First-principles data

## Na2TaNbO6 (P4/mmm)
MACE-MPA-0+D3(BJ) (machine-learned potential) results
lowest q = 0 optical phonon frequency ν_opt (minus sign if imaginary): -134.6 cm⁻¹

## fcc Ge
PET-OMat-S (machine-learned potential) results
K0: 74 GPa
experiment: Ge (Fd-3m): bulk modulus 77 GPa (experimental reference value)

## ordered Ga0.5Al0.5As (No. 156)
WC results
computed min. direct gap: 0.651 eV

## Cu1 F2, sheet
PBE+U results
CBM depth below vacuum: 5.21 eV

## B2 Cl8 Li1 Na1 (No. 38)
HSE06@PBE results
computed min. direct gap: 7.137 eV

## Hf1 N5 Ta1 Ti3 (No. 160)
SevenNet-l3i5 (machine-learned potential) results
remark: without LO-TO splitting
ω_max(Γ): 550 cm⁻¹

## Cd1 K4 P2 (No. 166), [11-20] axis strained uniaxially by +0.8%
HSE06@PBE results
computed min. direct gap: 1.536 eV

## Ba1 Hf2 O6 Sr1 (No. 123), external pressure of 3 GPa
r2SCAN meta-GGA results
ΔV/V0: -1.616 %

## Al1 In2 O6 Sc1 (No. 187)
MACE-MPA-0 (machine-learned potential) results
Hill-averaged shear modulus GH: 68.87 GPa
aggregate Young's modulus Y (VRH): 180.6 GPa
C11: 248.2 GPa
C12: 142.3 GPa
C13: 99.73 GPa
C33: 257.1 GPa

## ordered InP0.5As0.5 (No. 156)
WC results
Hill-averaged shear modulus GH: 28.49 GPa
aggregate Young's modulus Y (VRH): 74.06 GPa
C11: 104.1 GPa
C12: 45.75 GPa
C13: 34.35 GPa
C33: 117.4 GPa

## PtMn (P4/mmm)
DFT (PBEsol) results
net magnetic moment μ: 0.00 μB/atom

## ZrTiS2Se2, sheet, +2% uniaxial strain along a shortest lattice vector
DFT (PBE) results
ionisation energy: 5.53 eV

## Er2 O7 Si2 (No. 12)
r2SCAN meta-GGA results
maximum local spin moment: 2.927 μB
experiment: ordered moment 6.61 μB (C-type thortveitite, monoclinic, for Er, 0.32 K, neutron powder diffraction)

## Ag1 Mg1 Tl1 Zr1 (No. 216)
r2SCAN meta-GGA results
remark: without LO-TO splitting
ω_max(Γ): 205 cm⁻¹

## H1 Li2 N1 (No. 160)
PBE+D3(BJ) results
atomic volume: 8.0 Å³ per atom

## Al4 Co2 Ir1 Ni1 (No. 123)
DFT (PBEsol) results
formation energy per atom: -0.71 eV atom⁻¹